Simulation summary

GGA-PBE run on Ag3Au (001) surface [Pmmn, no. 59], 5.0 Å thick (remark: doubtful: the k-mesh, or the interpolation on it, may be too coarse) finished: density of states N(E) averaged over approximately EF ± 0.2 eV = 0.270 states/eV per atom
GGA-PBEsol run on FeNiB2 [Pmc21], (010) surface, 7.8 Å film finished: density of states N(E) averaged over approximately EF ± 0.2 eV = 0.632 states/eV per atom, spin polarisation of the electronic states near the Fermi level = -31.74 %, largest atomic spin magnetic moment = 1.118 μ_B
GGA-PBE run on orthorhombic MnP [Pnma, no. 62] finished: density of states N(E) averaged over approximately EF ± 0.2 eV = 0.516 states/eV per atom, spin polarisation of the electronic states near the Fermi level = -49.24 %, largest atomic spin magnetic moment = 1.478 μ_B; vs lab value: ordered moment = 1.3 μB (for Mn)
AM05 run on Ni2V, (010) film, roughly 7 angstroms thick finished: density of states N(E) averaged over approximately EF ± 0.2 eV = 1.303 states/eV per atom